formula & symmetry & case & method & remark & mean atomic volume [Å3/atom] & experimental value \\
\hline
VSb3S8 & R-3m & - & r2SCAN+D3(BJ) & - & 22 & - \\
Mo2NbW5 & Cmmm & - & DFT-PBEsol & - & 16 & - \\
AgAlSe$_{2}$ & Fdd2 & - & DFT-r2SCAN & - & 25 & AgAlSe2 (I-42d): volume 23.83 Å³/atom (diffraction) \\
famatinite-type In$_{3}$GaAs$_{4}$ & - & under uniaxial strain of +3% in the [001] direction & DFT-r2SCAN & - & 27 & - \\
Au$_{2}$CuIn$_{4}$ & C2/m & at 1 GPa & SG4 & - & 20 & - \\
SrMgSn$_{2}$Se$_{4}$ & Cmmm & - & DFT-r2SCAN & - & 26 & - \\
InAl$_{3}$SbAs$_{3}$ & P3m1 & under biaxial strain of -1% in the (0001) plane & PET-MAD-S 1.6 (machine-learned potential) & - & 25 & - \\
C$_{5}$H$_{5}$BrClN & Pca2$_{1}$ & at 1.5 GPa & rVV10 & - & 11 & C5H5BrClN (Pca21) at ambient pressure: volume 12.89 Å³/atom (297 K, diffraction) \\
CaMgMo$_{2}$N$_{6}$ & P1 & under biaxial strain of -2% in the (010) plane & DFT-PBEsol & doubtful: it relaxed to a cell whose proportions differ from the given one's by over 8% & 14 & - \\
LaAgBiF & P4/nmm & - & DFT-r2SCAN & - & 22 & - \\
Y$_{4}$PdPtN$_{4}$ & Cmmm & - & DFT-PBEsol & - & 15 & - \\
Ti$_{5}$Co$_{4}$Ag & P4/mmm & under uniaxial strain of +1% in the [110] direction & PET-OMat-S (machine-learned potential) & - & 14 & - \\
Ti$_{5}$Ir$_{6}$Cu & Immm & - & DFT-HSE06 & - & 14 & - \\
C8H4N2S2 & P21/c & - & HSE06+D3 & - & 12 & volume 11.69 Å³/atom (153 K, diffraction) \\
Mn$_{6}$IrCo & P4/mmm & - & MACE-MPA-0 (machine-learned potential) & - & 12 & - \\
TaB$_{12}$ & Fm$\bar{3}$m & - & LAK & - & 8 & - \\
ZrCoGe & P6$_{3}$/mmc & - & DFT-PBEsol & - & 15 & - \\
La3NbO7 & Pnma & - & DFT-PBEsol & - & 15 & volume 14.94 Å³/atom (diffraction) \\
FeCo$_{3}$ & Pmmn & at 5 GPa & SevenNet-l3i5 (machine-learned potential) & - & 10 & - \\
Re$_{5}$Al & Cmmm & - & AM05 & - & 14 & - \\
Hf2Ni12Si7 & P-3 & - & r2SCAN+rVV10 & - & 12 & - \\
Sc$_{4}$AuNi$_{2}$Zn & R$\bar{3}$m & - & r2SCAN+rVV10 & - & 17 & - \\
Hf$_{4}$MnRh$_{3}$ & P4/mmm & under uniaxial strain of +2.4% in the [110] direction & PET-OMAD-S (machine-learned potential) & - & 17 & - \\
HfNi4Cd & F-43m & - & TM & - & 13 & - \\